Dy$_4$N$_2$Se$_3$ (C2/m) was studied in r²SCAN (remark: 4f moments left out), where its magnetic moment equals 0.0 μ_B/atom.
Measurements on CuBr (sphalerite, F-43m) find a formation enthalpy of -104.6 kJ/mol. copper(I) bromide (Cmme) was studied in HSE06+D3, where its enthalpy of formation equals -0.3 eV per atom.
LiAl(CN$_2$)$_2$ (C2/c) was studied in r²SCAN, where its enthalpy of formation equals -0.6 eV per atom.
Within vdW-DF-cx, LuCuTe2 (P3m1) is found to have a magnetic moment of 0.0 μ_B/atom.
Measurements on Ca2CuO2Cl2 (I4/mmm) find a volume of 15.99 Å³/atom (diffraction). calcium copper oxychloride (I4/mmm) was studied in r²SCAN, where its cell volume per atom equals 16 A^3/atom.
SmAg₂Sn₂ (I4/mmm, #139) was studied in PBEsol, where its Hubbard-I promotion energy of an f electron into empty conduction states equals 6.3 eV.
Within HSE06, potassium bisulfate (P2$_1$/m) is found to have a theoretical direct band gap of 7.68 eV.
Within PBE, sodium yttrium bromide (C2/m) is found to have a theoretical band-gap energy of 4.2 eV.
Na$_3$Ra$_2$BaP$_3$ (P6$_3$/mcm) was studied in r2SCAN+rVV10, where its cell volume per atom equals 29 A^3/atom.
CaScNi3Si4 (Cmcm) was studied in r²SCAN, where its density equals 4.63 g/cm³, its energy relative to the most stable decomposition products equals 12 meV atom⁻¹, its atomization energy per atom equals 5.01 eV per atom and its total density of states (TDOS) at E$_F$ equals 0.37 per eV per atom.
LaMn$_2$Al$_2$B (P4/mmm) was studied in PBE, where its cell volume per atom equals 16 A^3/atom.
Within r2SCAN+rVV10, Y(OH)Se·H$_2$O (Pma2) is found to have a density of 4.12 g/cm³, an energy relative to the most stable decomposition products of 24 meV atom⁻¹ and an atomization energy per atom of 4.51 eV per atom.
Within HSEsol, Rb2AgAs7 (R3) is found to have a cell volume per atom of 32 A^3/atom.
Within r2SCAN+D4, (SCl$_2$)(POCl$_3$) (P-1) is found to have a cell volume per atom of 26 A^3/atom.
Within HSE06, (HClO)(Cl2O) (P21) is found to have a theoretical band-gap energy of 3.5 eV.
CoGa2Ge (P42/mnm) was studied in r²SCAN, where its density equals 7.24 g/cm³, its atomization energy per atom equals 3.56 eV per atom and its total density of states (TDOS) at E$_F$ equals 0.53 per eV per atom.
In experiments on Nb0.75Zr0.25 (alloy), the Young's modulus is 77.2 GPa (polycrystal, 77 K, 0.25 mm wire). Within PBE, ZrNb$_3$ (Fm-3m) is found to have a shear modulus of 18 GPa and an E-modulus of 53 GPa.
Within PBE, KAs4O6Br (P6/mmm) is found to have a density of 3.71 g/cm³, an energy relative to the most stable decomposition products of -18 meV atom⁻¹ and an atomization energy per atom of 4.05 eV per atom.
CeTh (P4/nmm) (no spin) was studied in r²SCAN, where its enthalpy of formation equals 0.0 eV per atom.
Na$_3$Fe$_3$TiO$_8$ (P2/m) was studied in r2SCAN+U, where its density equals 4.04 g/cm³ and its energy relative to the most stable decomposition products equals 27 meV atom⁻¹.
manganese tribromide (R-3c) was studied in r2SCAN+rVV10, where its density equals 4.79 g/cm³, its energy relative to the most stable decomposition products equals 78 meV atom⁻¹, its atomization energy per atom equals 2.84 eV per atom and its total density of states (TDOS) at E$_F$ equals 0.29 per eV per atom.
Zr$_6$Ta$_3$Mo$_2$C$_9$ (I4/mmm) was studied in r²SCAN, where its cell volume per atom equals 13 A^3/atom.
CsNaHgCl$_4$ (I-4) was studied in HSEsol, where its magnetic moment equals 0.0 μ_B/atom.
Rb$_2$Pb$_2$Se$_3$ (C2/c) was studied in r2SCAN+rVV10, where its enthalpy of formation equals -0.9 eV per atom.